[PBEsol on HSE06 bands + SOC] zincblende ZnS [F4̄3m, no. 216], -3% biaxial strain in the (001) plane: orientation-averaged electron mobility at 300 K = 484.5 cm2/V·s, μn (∥ strain plane, avg., 300 K) = 479.6 cm2/V·s, electron mobility μe normal to the strain plane at 300 K = 494.2 cm2/V·s, p-type carrier mobility at 300 K (orientational average) = 70.72 cm2/V·s, average μh in the strain plane at 300 K = 72.52 cm2/V·s, mobility of holes along the normal to the strained plane at T = 300 K = 67.12 cm2/V·s [measured: unstrained ZnS (cubic, F-43m): hole mobility 0.001 m²/(V s), or 10 cm²/(V s) (298 K); unstrained ZnS (zincblende, F-43m): electron mobility 0.014 m²/(V s) (293 K)]
[PBEsol on HSE06 bands + SOC] NaCl-type CaS, at 4 GPa: orientation-averaged electron mobility at 300 K = 105.2 cm2/V·s, p-type carrier mobility at 300 K (orientational average) = 48.11 cm2/V·s
[PBEsol on HSE06 bands + SOC] trigonal ordered In₀.₅Ga₀.₅P [P3m1, no. 156]: orientation-averaged electron mobility at 300 K = 1950 cm2/V·s, basal-plane electron mobility at 300 K = 2171 cm2/V·s, μn (∥ c, T = 300 K) = 1508 cm2/V·s, longitudinal electron mobility (parallel to stress, 300 K) = 1508 cm2/V·s, average electron mobility perpendicular to the stress at 300 K = 2171 cm2/V·s, p-type carrier mobility at 300 K (orientational average) = 175.9 cm2/V·s [measured: In0.5Ga0.5P (alloy, F-43m): electron mobility 3000 cm²/(V s) (2e+15 carriers per cm³, 300 K, n-type, undoped), electron mobility 3000 cm²/(V s) (2e+15 carriers per cm³, 300 K, undoped, n-type), hole mobility 40 cm²/(V s) (1e+18 carriers per cm³, 300 K, p-type, Zn-doped)]
[PBEsol on HSE06 bands + SOC] rock-salt BaSe [Fm-3m], -1% biaxial strain in the (001) plane: orientation-averaged electron mobility at 300 K = 43.00 cm2/V·s, μn (∥ strain plane, avg., 300 K) = 42.99 cm2/V·s, electron mobility μe normal to the strain plane at 300 K = 43.03 cm2/V·s
[PBEsol on HSE06 bands + SOC] rhombohedral NaInO₂ [R3̄m, no. 166], +2.4% biaxial strain in the (0001) plane: orientation-averaged electron mobility at 300 K = 177.9 cm2/V·s, μn (∥ strain plane, avg., 300 K) = 197.1 cm2/V·s, electron mobility μe normal to the strain plane at 300 K = 139.4 cm2/V·s
[PBEsol on HSE06 bands + SOC] tetragonal YGaN₂ [P4̄m2, no. 115], +0.75% biaxial strain in the (110) plane (remark: doubtful): orientation-averaged electron mobility at 300 K = 490.7 cm2/V·s, μn (∥ strain plane, avg., 300 K) = 499.6 cm2/V·s, electron mobility μe normal to the strain plane at 300 K = 472.7 cm2/V·s
[PBEsol on HSE06 bands + SOC] AlSb, +3.6% shear strain between [001] and [110]: orientation-averaged electron mobility at 300 K = 236.6 cm2/V·s, p-type carrier mobility at 300 K (orientational average) = 1012 cm2/V·s [measured: unstrained AlSb (ZnS type, F-43m): electron mobility 200 cm²/(V s), hole mobility 420 cm²/(V s)]
[PBEsol on HSE06 bands + SOC] rocksalt SrSe: orientation-averaged electron mobility at 300 K = 52.71 cm2/V·s, longitudinal electron mobility (parallel to stress, 300 K) = 52.71 cm2/V·s, average electron mobility perpendicular to the stress at 300 K = 52.71 cm2/V·s
[PBEsol on HSE06 bands + SOC] rhombohedral Al₄C₃ [R3̄m, no. 166], -0.5% biaxial strain in the (0001) plane: orientation-averaged electron mobility at 300 K = 285.6 cm2/V·s, μn (∥ strain plane, avg., 300 K) = 345.3 cm2/V·s, electron mobility μe normal to the strain plane at 300 K = 166.3 cm2/V·s, p-type carrier mobility at 300 K (orientational average) = 22.92 cm2/V·s, average μh in the strain plane at 300 K = 29.04 cm2/V·s, mobility of holes along the normal to the strained plane at T = 300 K = 10.69 cm2/V·s
[PBEsol on HSE06 bands + SOC] tetragonal ordered Ga₀.₅Al₀.₅P [P4̄m2, no. 115]: orientation-averaged electron mobility at 300 K = 231.1 cm2/V·s, basal-plane electron mobility at 300 K = 182.0 cm2/V·s, μn (∥ c, T = 300 K) = 329.3 cm2/V·s, μn (∥ strain plane, avg., 300 K) = 255.7 cm2/V·s, electron mobility μe normal to the strain plane at 300 K = 182.0 cm2/V·s, p-type carrier mobility at 300 K (orientational average) = 133.2 cm2/V·s
[PBEsol on HSE06 bands + SOC] rock-salt MgS [Fm-3m], -3% uniaxial strain along [110]: orientation-averaged electron mobility at 300 K = 143.6 cm2/V·s, longitudinal electron mobility (parallel to stress, 300 K) = 136.9 cm2/V·s, average electron mobility perpendicular to the stress at 300 K = 146.9 cm2/V·s, p-type carrier mobility at 300 K (orientational average) = 32.75 cm2/V·s, 300 K mobility of holes in the loading direction = 70.04 cm2/V·s, μp (⊥ stress, avg., 300 K) = 14.11 cm2/V·s
[PBEsol on HSE06 bands + SOC] rocksalt CaSe, +1% uniaxial strain along [001]: orientation-averaged electron mobility at 300 K = 71.44 cm2/V·s, longitudinal electron mobility (parallel to stress, 300 K) = 73.35 cm2/V·s, average electron mobility perpendicular to the stress at 300 K = 70.49 cm2/V·s, p-type carrier mobility at 300 K (orientational average) = 42.75 cm2/V·s, 300 K mobility of holes in the loading direction = 40.51 cm2/V·s, μp (⊥ stress, avg., 300 K) = 43.87 cm2/V·s
[PBEsol on HSE06 bands + SOC] wurtzite SiC, +2% biaxial strain in the (0001) plane: orientation-averaged electron mobility at 300 K = 1339 cm2/V·s, μn (∥ strain plane, avg., 300 K) = 1098 cm2/V·s, electron mobility μe normal to the strain plane at 300 K = 1821 cm2/V·s [measured: unstrained SiC (4H, P63mc): electron mobility 1000 cm²/(V s) (bulk mobility)]
[PBEsol on HSE06 bands + SOC] antifluorite K₂S, at 8 GPa: orientation-averaged electron mobility at 300 K = 98.95 cm2/V·s
[PBEsol on HSE06 bands + SOC] CdTe: orientation-averaged electron mobility at 300 K = 1291 cm2/V·s, p-type carrier mobility at 300 K (orientational average) = 102.8 cm2/V·s [measured: electron mobility 1050 cm²/(V s) (zincblende, 300 K, high purity), hole mobility 104 cm²/(V s) (300 K)]
[PBEsol on HSE06 bands + SOC] tetragonal rutile SnO₂, at 1.5 GPa: orientation-averaged electron mobility at 300 K = 334.9 cm2/V·s, basal-plane electron mobility at 300 K = 286.3 cm2/V·s, μn (∥ c, T = 300 K) = 432.0 cm2/V·s [measured: SnO2 (P42/mnm): electron mobility 250 cm²/(V s) (n-type); SnO2 (P42/mnm) at ambient pressure: electron mobility 240 cm²/(V s) (single crystal, 295 K, Hall mobility, Hall effect); SnO2 (cassiterite, P42/mnm) at ambient pressure: electron mobility 255 cm²/(V s) (lattice mobility)]
[PBEsol on HSE06 bands + SOC] antiperovskite Ca₃NSb, -0.8% uniaxial strain along [001]: orientation-averaged electron mobility at 300 K = 195.6 cm2/V·s, longitudinal electron mobility (parallel to stress, 300 K) = 139.8 cm2/V·s, average electron mobility perpendicular to the stress at 300 K = 223.5 cm2/V·s, p-type carrier mobility at 300 K (orientational average) = 284.2 cm2/V·s, 300 K mobility of holes in the loading direction = 341.3 cm2/V·s, μp (⊥ stress, avg., 300 K) = 255.6 cm2/V·s
[PBEsol on HSE06 bands + SOC] zincblende AlP, at 1.5 GPa: orientation-averaged electron mobility at 300 K = 551.9 cm2/V·s, p-type carrier mobility at 300 K (orientational average) = 97.99 cm2/V·s [measured: AlP (zincblende, F-43m) at ambient pressure: electron mobility 80 cm²/(V s) (300 K, high-purity)]
[PBEsol on HSE06 bands + SOC] rocksalt MgSe: orientation-averaged electron mobility at 300 K = 147.0 cm2/V·s, p-type carrier mobility at 300 K (orientational average) = 23.61 cm2/V·s
[PBEsol on HSE06 bands + SOC] AlN, +3% biaxial strain in the (0001) plane: orientation-averaged electron mobility at 300 K = 639.4 cm2/V·s, μn (∥ strain plane, avg., 300 K) = 780.1 cm2/V·s, electron mobility μe normal to the strain plane at 300 K = 358.2 cm2/V·s, p-type carrier mobility at 300 K (orientational average) = 83.63 cm2/V·s, average μh in the strain plane at 300 K = 46.63 cm2/V·s, mobility of holes along the normal to the strained plane at T = 300 K = 157.6 cm2/V·s [measured: unstrained AlN (P63mc): electron mobility 426 cm²/(V s); unstrained AlN (wurtzite, P63mc): hole mobility 14 cm²/(V s) (300 K, intrinsic)]
[PBEsol on HSE06 bands + SOC] w-BN [P6₃mc, no. 186]: orientation-averaged electron mobility at 300 K = 2493 cm2/V·s, basal-plane electron mobility at 300 K = 2274 cm2/V·s, μn (∥ c, T = 300 K) = 2931 cm2/V·s, p-type carrier mobility at 300 K (orientational average) = 486.9 cm2/V·s, hole mobility in the ab plane at 300 K = 550.6 cm2/V·s, μh (∥ c, 300 K) = 359.5 cm2/V·s [measured: BN (cubic, F-43m): electron mobility 200 cm²/(V s) (300 K), hole mobility 500 cm²/(V s) (300 K, p-type, acceptor concentration 5e18 cm-3), hole mobility 500 cm²/(V s) (5e+18 carriers per cm³, Hall mobility, p-type); BN (zincblende, F-43m): electron mobility 200 cm²/(V s) (n-type, highest achieved, donor density 6e16 cm-3)]
[PBEsol on HSE06 bands + SOC] trigonal YScAlN₃ [P3m1, no. 156], -3% biaxial strain in the (0001) plane: orientation-averaged electron mobility at 300 K = 513.4 cm2/V·s, μn (∥ strain plane, avg., 300 K) = 511.4 cm2/V·s, electron mobility μe normal to the strain plane at 300 K = 517.5 cm2/V·s, p-type carrier mobility at 300 K (orientational average) = 262.8 cm2/V·s, average μh in the strain plane at 300 K = 176.2 cm2/V·s, mobility of holes along the normal to the strained plane at T = 300 K = 436.0 cm2/V·s
[PBEsol on HSE06 bands + SOC] tetragonal ordered Mg₀.₅Hg₀.₅S [P4̄m2, no. 115], -1% uniaxial strain along [001]: orientation-averaged electron mobility at 300 K = 211.4 cm2/V·s, longitudinal electron mobility (parallel to stress, 300 K) = 211.3 cm2/V·s, average electron mobility perpendicular to the stress at 300 K = 211.4 cm2/V·s
[PBEsol on HSE06 bands + SOC] rhombohedral BeZnSeTe [R3m, no. 160], +1% uniaxial strain along [0001]: orientation-averaged electron mobility at 300 K = 822.0 cm2/V·s, longitudinal electron mobility (parallel to stress, 300 K) = 839.0 cm2/V·s, average electron mobility perpendicular to the stress at 300 K = 813.6 cm2/V·s, p-type carrier mobility at 300 K (orientational average) = 242.6 cm2/V·s, 300 K mobility of holes in the loading direction = 90.06 cm2/V·s, μp (⊥ stress, avg., 300 K) = 318.8 cm2/V·s
[PBEsol on HSE06 bands + SOC] zincblende CdS, +2.25% biaxial strain in the (110) plane: orientation-averaged electron mobility at 300 K = 377.1 cm2/V·s, μn (∥ strain plane, avg., 300 K) = 388.6 cm2/V·s, electron mobility μe normal to the strain plane at 300 K = 354.2 cm2/V·s, p-type carrier mobility at 300 K (orientational average) = 44.22 cm2/V·s, average μh in the strain plane at 300 K = 23.24 cm2/V·s, mobility of holes along the normal to the strained plane at T = 300 K = 86.19 cm2/V·s [measured: unstrained CdS (hexagonal, P63mc): hole mobility 50 cm²/(V s) (300 K, highest reported); unstrained CdS (sphalerite, F-43m): electron mobility 20 cm²/(V s)]
[PBEsol on HSE06 bands + SOC] rhombohedral ordered Cd₀.₅Mg₀.₅S₀.₅Se₀.₅ [R3m, no. 160]: orientation-averaged electron mobility at 300 K = 288.9 cm2/V·s, basal-plane electron mobility at 300 K = 289.3 cm2/V·s, μn (∥ c, T = 300 K) = 288.1 cm2/V·s, p-type carrier mobility at 300 K (orientational average) = 19.83 cm2/V·s, hole mobility in the ab plane at 300 K = 22.24 cm2/V·s, μh (∥ c, 300 K) = 15.03 cm2/V·s
[PBEsol on HSE06 bands + SOC] rhombohedral LiScS₂ [R3̄m, no. 166]: orientation-averaged electron mobility at 300 K = 70.25 cm2/V·s, basal-plane electron mobility at 300 K = 76.32 cm2/V·s, μn (∥ c, T = 300 K) = 58.12 cm2/V·s, p-type carrier mobility at 300 K (orientational average) = 35.20 cm2/V·s, hole mobility in the ab plane at 300 K = 44.17 cm2/V·s, μh (∥ c, 300 K) = 17.27 cm2/V·s
[PBEsol on HSE06 bands + SOC] trigonal CaGaSiH [P3m1, no. 156], -1.5% biaxial strain in the (0001) plane: orientation-averaged electron mobility at 300 K = 316.4 cm2/V·s, μn (∥ strain plane, avg., 300 K) = 372.4 cm2/V·s, electron mobility μe normal to the strain plane at 300 K = 204.5 cm2/V·s, p-type carrier mobility at 300 K (orientational average) = 369.8 cm2/V·s, average μh in the strain plane at 300 K = 401.3 cm2/V·s, mobility of holes along the normal to the strained plane at T = 300 K = 306.9 cm2/V·s
[PBEsol on HSE06 bands + SOC] Al2PSb [P-4m2]: orientation-averaged electron mobility at 300 K = 672.1 cm2/V·s, basal-plane electron mobility at 300 K = 600.0 cm2/V·s, μn (∥ c, T = 300 K) = 816.3 cm2/V·s, longitudinal electron mobility (parallel to stress, 300 K) = 600.0 cm2/V·s, average electron mobility perpendicular to the stress at 300 K = 708.2 cm2/V·s, p-type carrier mobility at 300 K (orientational average) = 650.1 cm2/V·s
[PBEsol on HSE06 bands + SOC] rhombohedral ordered Sc₀.₅In₀.₅N [R3m, no. 160], +2.25% uniaxial strain along [11-20]: orientation-averaged electron mobility at 300 K = 818.7 cm2/V·s, longitudinal electron mobility (parallel to stress, 300 K) = 965.9 cm2/V·s, average electron mobility perpendicular to the stress at 300 K = 745.1 cm2/V·s, p-type carrier mobility at 300 K (orientational average) = 43.06 cm2/V·s, 300 K mobility of holes in the loading direction = 35.91 cm2/V·s, μp (⊥ stress, avg., 300 K) = 46.63 cm2/V·s
[PBEsol on HSE06 bands + SOC] tetragonal AlBN₂ [P4̄m2, no. 115]: orientation-averaged electron mobility at 300 K = 661.3 cm2/V·s, basal-plane electron mobility at 300 K = 774.4 cm2/V·s, μn (∥ c, T = 300 K) = 435.1 cm2/V·s, p-type carrier mobility at 300 K (orientational average) = 91.22 cm2/V·s, hole mobility in the ab plane at 300 K = 104.3 cm2/V·s, μh (∥ c, 300 K) = 65.08 cm2/V·s
[PBEsol on HSE06 bands + SOC] trigonal GaBNP [P3m1, no. 156], -3% biaxial strain in the (0001) plane: orientation-averaged electron mobility at 300 K = 1105 cm2/V·s, μn (∥ strain plane, avg., 300 K) = 882.8 cm2/V·s, electron mobility μe normal to the strain plane at 300 K = 1550 cm2/V·s, p-type carrier mobility at 300 K (orientational average) = 243.1 cm2/V·s, average μh in the strain plane at 300 K = 322.9 cm2/V·s, mobility of holes along the normal to the strained plane at T = 300 K = 83.63 cm2/V·s